{"compound": "orthorhombic Zr3Cr2Ga6", "space_group": "Pmmn, #59", "method": "DFT (r2SCAN)", "cell volume per atom [Å³/atom]": 17.1}
{"compound": "cubic Rb2NaGaF6", "space_group": "Fm-3m, #225", "method": "DFT (r2SCAN)", "cell volume per atom [Å³/atom]": 14.7}
{"compound": "BaAl2Ge2", "space_group": "I4/mmm", "method": "DFT (r2SCAN)", "cell volume per atom [Å³/atom]": 23.3, "experiment": "volume = 23.56 Å³/atom (diffraction)"}
{"compound": "ScMg2Ir2", "space_group": "Cmmm", "method": "DFT (r2SCAN)", "cell volume per atom [Å³/atom]": 17.9}
{"compound": "monoclinic CsCrSnSe4", "space_group": "Pm, #6", "method": "r2SCAN+rVV10", "cell volume per atom [Å³/atom]": 30.4}
{"compound": "monoclinic PdCuAs6", "space_group": "C2/m, #12", "method": "DFT (r2SCAN)", "cell volume per atom [Å³/atom]": 20.1}
{"compound": "orthorhombic ordered Ta0.8125Nb0.1875", "space_group": "Amm2, #38", "method": "DFT (r2SCAN)", "cell volume per atom [Å³/atom]": 18.0}
{"compound": "ZrCuAuAl", "space_group": "P63mc", "method": "DFT (r2SCAN)", "cell volume per atom [Å³/atom]": 16.9}
{"compound": "Cu3Ga2(SeO3)6", "space_group": "P21/c", "method": "r2SCAN+U", "cell volume per atom [Å³/atom]": 13.2, "experiment": "volume = 13.08 Å³/atom (293 K, diffraction)"}
{"compound": "Y2PtGa3", "space_group": "Cm", "method": "DFT (r2SCAN)", "cell volume per atom [Å³/atom]": 19.8}
{"compound": "monoclinic K3Ac2InS6", "space_group": "C2/m, #12", "method": "r2SCAN+rVV10", "cell volume per atom [Å³/atom]": 28.4}
{"compound": "orthorhombic Ti2NbV2B6", "space_group": "Cmmm, #65", "method": "DFT (r2SCAN)", "cell volume per atom [Å³/atom]": 9.6}
{"compound": "colusite Cu13CrGe3S16", "method": "DFT (r2SCAN)", "cell volume per atom [Å³/atom]": 17.6, "experiment": "volume = 17.80 Å³/atom (293 K, diffraction)"}
{"compound": "monoclinic H2BOF3·H2O", "space_group": "P21/c, #14", "method": "r2SCAN+rVV10", "cell volume per atom [Å³/atom]": 8.2, "experiment": "volume = 8.92 Å³/atom (diffraction)"}
{"compound": "cubic K4Cu3PdF12", "space_group": "Im-3m, #229", "method": "DFT (r2SCAN)", "cell volume per atom [Å³/atom]": 13.5}
{"compound": "tetragonal Cu2Te2O5Br2", "space_group": "P-4, #81", "method": "r2SCAN+U", "cell volume per atom [Å³/atom]": 18.1, "experiment": "volume = 17.80 Å³/atom (diffraction)"}